| Formula | Space group | System | Method | Remark | Result | experiment |
|---|---|---|---|---|---|---|
| W5Co3Pt2 | P4/mmm, tetragonal | same cell size and shape as Fe5Co3Pt2 | rev-vdW-DF2 | - | calculated energy gap 0.00 eV | - |
| SbAsV2O8 | P1, triclinic | - | DFT (PBEsol) | - | mass density 5.076 g/cm3; mean nearest-neighbour (NN) spacing 1.790 Å; unit-cell parameter a 5.028 Å; unit-cell parameter b 5.168 Å; lattice parameter c 5.431 Å; ⟨d⟩ from the V site to its 6 NNs 1.926 Å | - |
| NaLiGa2Se4 | C2221, orthorhombic | under uniaxial strain of +1.5% in the [010] direction | DFT (PBEsol) | - | directionally averaged hole effective mass (harmonic mean) 0.700 mₑ; strain energy E_s 0.328 meV per atom; longitudinal stress in uniaxial tension (+) or compression (−) 0.281 GPa | - |
| WTe2 | - | isolated sheet | DFT (PBE) | - | calculated smallest direct gap 1.082 eV | - |
| BaPbTi2O6 | Pmm2, orthorhombic | under uniaxial strain of +1% in the [001] direction | SevenNet-0 (machine-learned potential) | doubtful: it relaxed to a cell whose proportions differ from the given one's by over 8% | strain energy E_s 0.034 meV per atom; longitudinal stress in uniaxial tension (+) or compression (−) 0.070 GPa | - |
| Co2PtNiSi4 | Pm | -1% biaxial strain in the (001) plane | MACE-MPA-0 (machine-learned potential) | - | volume per atom 12.6 Å3/atom | - |
| AgCuAl2 | P2/m, monoclinic | -1.2% (001) biaxial strain | rev-vdW-DF2 | - | volume per atom 15.0 Å3/atom | - |
| ZrCoBi | F-43m | - | DFT (PBE) | - | directionally averaged hole effective mass (harmonic mean) 1.213 mₑ | - |
| L12 MgAg3 | - | +1.5% (001) biaxial strain | TPSS | - | volume per atom 17.6 Å3/atom | unstrained MgAg3 (Pm-3m): volume 17.34 Å³/atom (diffraction) |
| Ti2HgN2 | P4mm | - | MACE-MPA-0 (machine-learned potential) | - | lowest ω_opt(Γ) (< 0 if imaginary) -29.17 cm-1 | - |
| Ge4SSeTe2 | - | isolated sheet, isotropic in-plane strain of +0.8% | vdW-DF-cx | - | electron affinity (EA) 3.71 eV | - |
| RuNbO4 | Cmmm, orthorhombic | - | DFT (PBEsol) | - | near-Fermi-level density of states (DOS, window half-width ≈ 0.4 eV) 0.639 states/eV per atom; highest Γ-point phonon frequency of the simulation cell 686.6 cm-1; highest spin magnetic moment among all atomic sites 0.234 μ_B | - |
| ZrSSe | P3m1 | - | HSE06@PBE | - | calculated energy gap 1.28 eV | ZrSSe (alloy, P-3m1): band gap 1.32 eV (optical absorption) |
| Pt3CoAl4 | R3 | - | DFT (PBE) | - | near-Fermi-level density of states (DOS, window half-width ≈ 0.2 eV) 0.597 states/eV per atom | - |
| double perovskite MgLa2TiO6 | - | under +0.75% shear between [010] and [100] | DFT (PBEsol) | - | mean nearest-neighbour (NN) spacing 2.052 Å; shortest center-to-vertex distance in the Mg coordination polyhedron 2.054 Å; maximum distance from Mg to its first-shell neighbors 2.077 Å | - |
| PbSn2Se3 | P-3m1, trigonal | - | SevenNet-l3i5 (machine-learned potential) | - | volume per atom 28.6 Å3/atom | - |